Calculated properties

WMoN (space group Imma), (110) surface, 7.5 Å film | MACE-MPA-0 (machine-learned potential) | surface formation energy: 2.35 J/m^2
hexagonal SiC(10-10) (space group P63/mmc), thickness t = 4.9 Å | DFT-PBE (remark: doubtful: the gap is so narrow that the bands may be crossed or inverted) | theoretical band gap: 0.06 eV [experiment: bulk SiC (4H, P63mc): band gap 3.29 eV]
rhombohedral LiMoC2 (space group R-3m) | r2SCAN+rVV10 (remark: doubtful: it includes the strain energy of another functional's geometry) | enthalpy of formation: 0.52 eV atom⁻¹
tetragonal Ni2NH (space group P-4m2), neutral O at an interstitial site (O_i), 32 atoms per supercell | DFT-PBEsol | DOS within ~0.4 eV of EF: 0.436 states/eV per atom
orthorhombic Zr2NbCN2 (space group Imm2) | r2SCAN+rVV10 | DOS within ~0.2 eV of EF: 0.314 states/eV per atom
CoIr2Si6 (space group P-3m1) | DFT-PBE | length of lattice vector a: 3.955 angstrom | lattice constant c: 9.777 angstrom
orthorhombic ScZrGa2Ge2(010) (space group Amm2), thickness t = 3.9 Å | DFT-r2SCAN | surface formation energy: 1.21 J/m^2
tetragonal RuNiAl2 (space group P4mm), Sn-on-Al substitution (Sn_Al) (site 4 of 6), 16.7% Sn substitution | DFT-PBE | length of lattice vector a: 3.034 angstrom | lattice constant c: 17.61 angstrom | average bond length at the dopant site (14 nearest neighbors): 2.877 angstrom | change in average atomic volume: 4.707 %
rocksalt YN(001) (space group Fm-3m), thickness t = 9.8 Å | WC (remark: doubtful: it includes the strain energy of another functional's geometry) | surface formation energy: 1.22 J/m^2
trigonal HfNbAlC (space group P-3m1) | DFT-r2SCAN | enthalpy of formation: -0.72 eV atom⁻¹
α-cristobalite GeO2(001) (space group P41212), thickness t = 10.8 Å | DFT-r2SCAN | average nearest-neighbour interatomic distance: 1.722 angstrom | z_max − z_min of the slab's atomic positions: 9.993 angstrom | shortest interatomic contact: 1.628 angstrom
cubic SrCaCd2 (space group Fm-3m) | MACE-MPA-0 (machine-learned potential) | G_VRH: 16.10 GPa | VRH-averaged elastic modulus E: 39.97 GPa | maximum phonon frequency at Γ (simulation cell): 132.4 cm^-1 | mixing enthalpy with respect to Pm-3m SrCd and Pm-3m CaCd: 11.76 meV per atom | Poisson's ratio (Hill): 0.241 | longitudinal wave speed cL in a polycrystal: 3.181 km/s
B11 TiAg (space group P4/nmm) | DFT-PBEsol | length of lattice vector a: 2.876 angstrom | lattice constant c: 8.026 angstrom | ρ: 7.791 g/cm^3 | average nearest-neighbour interatomic distance: 2.822 angstrom | shortest interatomic contact: 2.767 angstrom [experiment: a = 2.903 Å]
monoclinic GaAl4As4Sb (space group Cm), neutral Al monovacancy (V_Al) (site 2 of 4), vs. pure elements, 30 atoms/cell | DFT (LDA) (remark: doubtful: it includes the strain energy of another functional's geometry) | defect formation enthalpy ΔHf: 3.82 eV
δ-TiH2 (space group Fm-3m), (110) surface, 14.1 Å film | DFT-PBEsol (remark: doubtful: it includes the strain energy of another functional's geometry) | surface formation energy: 1.88 J/m^2
hexagonal LiBaBi(11-20) (space group P-6m2), thickness t = 12.1 Å | SevenNet-0 (machine-learned potential) | surface formation energy: 0.48 J/m^2
lonsdaleite (C) (space group P63/mmc), (0001) face, hydrogen-terminated film, 6.2 Å thick | DFT-PBE | ionization potential: 3.54 eV
orthorhombic Nb2O5(010) (space group Pmmn), thickness t = 6.4 Å | DFT-PBEsol | average nearest-neighbour interatomic distance: 1.871 angstrom | z_max − z_min of the slab's atomic positions: 4.572 angstrom | shortest interatomic contact: 1.825 angstrom
MoO3-II (space group P21/m), sheet, 1 layer | r2SCAN+rVV10 | ionization potential: 8.85 eV [experiment: MoO3 (Pnma): ionisation energy 9.5 eV]
monoclinic MgZnCdO3 (space group Cm) | DFT-PBE | mixing enthalpy with respect to Cm MgZn2O3 and Cm MgCd2O3: 6.983 meV per atom
orthorhombic CaPtGa (space group Pnma) | r2SCAN+SOC (remark: doubtful: it includes the strain energy of another functional's geometry) | enthalpy of formation: -0.96 eV atom⁻¹
monoclinic Ba2ZnO3(001) (space group C2/c), thickness t = 12.4 Å | DFT-PBEsol | conduction band minimum below the vacuum level: 1.74 eV
rhombohedral Mo3C2P (space group R32), neutral Mo monovacancy (V_Mo), vs. pure elements, 24 atoms/cell | DFT-PBE | defect formation enthalpy ΔHf: 3.99 eV
rhombohedral InGaSeTe (space group R3m), atomically thin sheet, layer count 3 | PBE+D3(BJ) | theoretical band gap: 0.65 eV